Simulation summary

At the r²SCAN+rVV10 level, CaPb2SnSe4 in P2/m shows a b-axis electron effective mass of 0.095 m_e, a m_e* along [101] of 0.12 m_e and a m_e* along [10−1] of 0.59 m_e. According to r2SCAN meta-GGA, ScHf2P3 in Pnma has a calculated E_g of 0.0 eV. At the r²SCAN+rVV10 level, Sb2Te3 in C2/m shows an average volume per atom of 33 Å3/atom. Experiment gives Sb2Te3 (R-3m) a volume of 31.97 Å³/atom (302 K, diffraction). According to r²SCAN+rVV10, NaOs2Br8 in P-1 has a CBM effective mass of 9.10 m_e. At the r2SCAN meta-GGA level, Ti4VSiSb2 in I4/mcm shows a bulk modulus B of 128 GPa. At the r2SCAN meta-GGA level, SrCa3Ru4O12 in Pm shows an electron occupation of the 4d subshell per ruthenium atom of 5.9, a Ru 4d-band center vs. E_F (occupied states) of -4.08 eV, an electron occupation of the 2p subshell per oxygen atom of 5.0 and an O 2p-band center vs. E_F (occupied states) of -4.49 eV. At the r2SCAN meta-GGA level, LiAgInF6 in P42nm shows a mean local plus induced spin moment per Ag atom of 1 μB. According to r²SCAN shifted to the HSE06 gap + SOC, CaBi2ZrO6 in R3 has a threshold energy for direct absorption of 1 per micrometer of 3.78 eV, a calculated absorption onset relative to the band gap of 0.06 eV, a threshold energy for direct absorption of 10 per micrometer of 3.86 eV, an α_dir(589 nm) of 0.00 per μm and a limiting efficiency of a 0.5-micrometre-thick solar cell based on the direct absorption spectrum of 0.3 %. At the r2SCAN meta-GGA level, YMnGe3 in P63/mmc shows an intraband plasma frequency of 3.58 eV, an rms electron group velocity at E_F of 4.74 ×10⁵ m/s, a ρ·λ of 20.5 ×10⁻¹⁶ Ω m², a lowest free-carrier plasma energy of 3.16 eV, a maximum plasma frequency of 4.30 eV and a ρλ along the most favorable axis of 14.7 ×10⁻¹⁶ Ω m². According to r²SCAN+rVV10, CrRhSe4 in C2/m has a nearest-neighbour Rh–Se distance of 2.48 Å and a nearest-neighbour Cr–Se distance of 2.49 Å. At the r²SCAN + SOC level, HgZnS2 in Pmn21 shows a magnitude of the valence-band spin splitting of 6 meV, a linear spin-splitting coefficient for holes of 0.28 eV Å, a spin-orbit-induced spin splitting in the conduction band of 0.00 meV and a conduction-band spin-splitting coefficient α of 0.05 eV Å. At the r2SCAN meta-GGA level, La3PdZn in C2/m shows an electron occupation of the 5d subshell per lanthanum atom of 2.4, a La 5d-band center vs. E_F (occupied states) of -1.51 eV, an electron occupation of the 4f subshell per lanthanum atom of 0.2, a La 4f-band center vs. E_F (occupied states) of -1.35 eV, an electron occupation of the 4d subshell per palladium atom of 9.2 and a Pd 4d-band center vs. E_F (occupied states) of -3.45 eV. According to r2SCAN meta-GGA, BaMgSi in Pnma has a nearest-neighbour Mg–Si distance of 2.84 Å and a nearest-neighbour Ba–Si distance of 3.38 Å. At the r²SCAN+rVV10 level, C18H12F4I2N2 in P-1 shows an electron DOS mass m_de of 2.3 m_e, a conduction band effective density of states N_c at 300 K of 8.8e+19 cm⁻³, a CB1–CB2 separation of 0.32 eV, a hole effective mass of 3.8 m_e, a density of states effective mass of holes of 5.4 m_e and an effective density of states in the valence band at 300 K of 3.2e+20 cm⁻³. According to r2SCAN meta-GGA, TlPb2Ta3O10 in P4/mmm has an E_form of -2.5 eV per atom. At the r2SCAN meta-GGA level, Ca3Ni4B4N3 in I4/mmm shows an Im ε_inter at ħω = 3 eV of 8.4 and an Im ε_inter at ħω = 5 eV of 4.7. At the r2SCAN meta-GGA level, Pt6GaSn in P4/mmm shows an electron occupation of the 5s subshell per tin atom of 1.4, a Sn 5s-band center vs. E_F (occupied states) of -7.94 eV, an electron occupation of the 5p subshell per tin atom of 2.5 and a Sn 5p-band center vs. E_F (occupied states) of -5.31 eV. At the r2SCAN meta-GGA level, CaPd3Al2 in P6/mmm shows an absolute value of the nuclear quadrupole coupling constant of palladium of 116 MHz, a frequency of the uppermost Pd NQR line of 33.7 MHz, a main component V_zz of the EFG tensor at Al of -2.51 ×10²¹ V/m², an asymmetry parameter of the electric field gradient at Al of 0.00, an absolute value of the nuclear quadrupole coupling constant of aluminum of 8.89 MHz and a frequency of the uppermost Al NQR line of 2.67 MHz. At the r2SCAN meta-GGA level, Ca2Ni3AlP4 in P-4m2 shows an absolute value of the nuclear quadrupole coupling constant of aluminum of 1.12 MHz and a frequency of the uppermost Al NQR line of 0.337 MHz. According to r²SCAN+rVV10, Cs2Rb2BeSb2 in R-3m has an average volume per atom of 46 Å3/atom. According to r2SCAN meta-GGA, Ti3TaIr12 in P4/mmm has an average QTAIM charge of Ti of 1.64 e, an average QTAIM charge of Ta of 1.79 e and an average QTAIM charge of Ir of -0.56 e. At the r2SCAN meta-GGA level, Zr3Co4Ga2 in C2/m shows an E_form of -0.3 eV per atom. At the r2SCAN meta-GGA level, Pd8GeP2 in C2/m shows a nearest-neighbour Pd–P distance of 2.28 Å and a nearest-neighbour Pd–Ge distance of 2.51 Å. At the r2SCAN meta-GGA level, Sc2PtP in Amm2 shows a Fermi-level DOS including spin-orbit effects of 0.35 per eV per atom and a cohesive energy with SOC of 5.55 eV per atom.